First-principles data

We ran LDA on YAlN2 (No. 156) ((0001) plane strained biaxially by +1%) and found that its volume is 13.9 Å³/atom.
We ran r²SCAN+rVV10 on AuAgLi2 (Fm-3m) and found that its volume is 14.7 Å³/atom.
When Ti2CGe MAX phase (+0.75% uniaxial strain parallel to [0001]) is calculated with r2SCAN, the volume is 13.3 Å³/atom.
We ran SCAN on vacancy-ordered double perovskite rubidium hexachlorostannate (No. 225) and found that its volume is 28.7 Å³/atom. In experiments on it, the volume is 28.94 Å³/atom (diffraction).